## K5CuO4 (P21/c)
r²SCAN+U results
mass density: 2.93 g/cc
energy above the convex hull of competing phases: 54 meV/atom

## Ti4Be5Si3 (P2/m), spin-orbit: if heavy
r²SCAN results
electrical resistivity of a square nanowire 8 nm wide at 300 K (r2SCAN, with any SOC correction): 29.8 μΩ·cm

## Rb5CuAs2 (P63/mmc)
r²SCAN results
electronic dielectric constant: 5.70

## Mg3Ta2N5 (C2/m)
r²SCAN results
calculated E_gap: 0.00 eV

## Al2HfTi5N9H2 (P3m1)
r²SCAN results
magnetic moment per atom: 0.00 μB/atom

## Mg3WO5 (P-1), NSP calculation
r²SCAN+U results
ΔE_f: -2.52 eV atom⁻¹

## Zr2ZnIn3 (Cmmm)
r²SCAN results
mass density: 7.87 g/cc
energy above the convex hull of competing phases: 3 meV/atom
cohesive energy (E_coh): 3.74 eV atom⁻¹
D(E_F): 0.41 per eV per atom

## Pd3AuO4 (Cmmm)
r²SCAN results
maximum local moment m_max: 0.34 μB
magnetic polarization J: 0.00 T
abs(P(E_F)): 0.00 %
min(E_non-FM) − E_FM: -22 meV per magnetic atom

## LiVS2 (P63/mmc)
r²SCAN results
mass density: 3.35 g/cc
energy above the convex hull of competing phases: 59 meV/atom
cohesive energy (E_coh): 4.35 eV atom⁻¹

## Ca3LaIr (Pm-3m)
r²SCAN results
avg. imaginary dielectric constant from band-to-band transitions (800–2500 nm): 25.0
mean absorption cross section per unit volume of a small sphere in water at wavelengths from 700 to 1350 nm: 7.7 μm² per μm³
mean absorption cross section per unit volume of a small sphere in water at wavelengths from 400 to 700 nm: 18.8 μm² per μm³

## β-NaVO3 (Pnma)
HSE06 results
calculated min. direct gap: 4.74 eV
expt.: NaVO3 (C2/c): band gap 3.1 eV (powder, 295 K, diffuse reflectance)

## Co2SiP4 (Fd-3m)
r²SCAN results
mean atomic volume: 15.0 Å^3/atom

## Mg2PtGa (F-43m)
r²SCAN results
plasma energy (minimum over polarisation directions): 6.91 eV
ratio of the second-largest to the largest principal plasma energy: 1
solar-weighted absorptance of a planar surface: 37 %
visible light transmittance of a film 10 nm thick: 31 %
localised surface plasmon Q factor (−ε_1/ε_2) for 633 nm light: 0.00
power reflection coefficient at 633 nm: 37 %

## vysotskite (PdS)
r²SCAN results
phonon thermal conductivity κ_ph in the direction where it is highest, from the Boltzmann equation with r2SCAN at 300 K: 24.29 W m⁻¹ K⁻¹

## Lu3ZrN4 (Pm-3m)
G0W0@r²SCAN results
G0W0 quasiparticle lifetime of electrons 2 eV above the Fermi level: 5.6 fs
electron IMFP at 2 eV (G0W0): 3.8 nm
electron IMFP at 5 eV (G0W0): 1.4 nm

## Y3Bi2Te3 (P4/nmm)
r²SCAN+rVV10 results
mean atomic volume: 29.9 Å^3/atom

## delafossite CuNbN2
HSE06 results
calculated E_gap: 1.16 eV
expt.: optical gap 1.3 eV (optical absorption onset)

## ScCoSi (Pnma)
r²SCAN results
magnetic moment per atom: 0.00 μB/atom

## ZnV4S8 (F-43m), carriers: electrons
HSE06 results
remark: without spin-orbit coupling
smallest HSE06 direct gap between the first and second conduction bands near the band edge: 0.00 eV
minimum vertical separation between the two lowest conduction bands near the CBM (HSE06, up to 5 eV): 0.00 eV

## CoBO3 (P6322)
r²SCAN results
mass density: 4.93 g/cc
energy above the convex hull of competing phases: 146 meV/atom
cohesive energy (E_coh): 5.68 eV atom⁻¹

## WSi2 (Cccm)
r²SCAN results
mass density: 9.91 g/cc
energy above the convex hull of competing phases: 19 meV/atom
cohesive energy (E_coh): 6.06 eV atom⁻¹
D(E_F): 0.04 per eV per atom
expt.: WSi2 (MoSi2 type (C11b), I4/mmm): density 9.75 g/cm³ (X-ray density)

## TiPtPb (F-43m)
r²SCAN results
rigidity modulus: 47 GPa
modulus of elasticity: 127 GPa

## Ni2MnO4 (Cmmm)
r²SCAN+U results
mean atomic volume: 10.2 Å^3/atom

## CdGeN2 (Pna21)
r²SCAN results
K_0: 163 GPa